Simulation summary

According to r²SCAN, Ag2NbSbO6 [R3] has a formation energy of -1.6 eV per atom.
According to r2SCAN+rVV10, VMoO<sub>5</sub> [Pmn2<sub>1</sub>] has a largest atomic moment of 0.44 μB, a magnetisation of 0.00 T and a lead of parallel spins over the best other order of -2 meV per magnetic atom. When VMoO5 (P4/n) is measured, the ordered moment is 0.41 μB (for V, 2 K, neutron powder diffraction).
At the r²SCAN level, Ba<sub>2</sub>SrGe<sub>2</sub> [C2/c] shows a volume of 37 Å³ per atom.
According to r2SCAN+rVV10, a (10-10) slab of GdBrCl [P6<sub>3</sub>mc] has a surface energy of 0.6 J/m².
At the r2SCAN+U level, TaMoO4 [P-421m] shows a largest atomic moment of 1.72 μB, a magnetisation of 0.00 T and a lead of parallel spins over the best other order of -8 meV per magnetic atom.
At the r²SCAN level, NbPO<sub>5</sub> [C2/c] shows a volume of 11 Å³ per atom. Experiment gives NbPO5 (P4/n) a volume of 11.97 Å³/atom (diffraction).
According to r2SCAN+rVV10, anti-K2NiF4-type Ba<sub>4</sub>As<sub>2</sub>O has a net magnetic moment of 0.0 μB per atom.
According to r2SCAN+rVV10, CdGa<sub>2</sub>O<sub>2</sub> [P2<sub>1</sub>/c] has a volume of 16 Å³ per atom.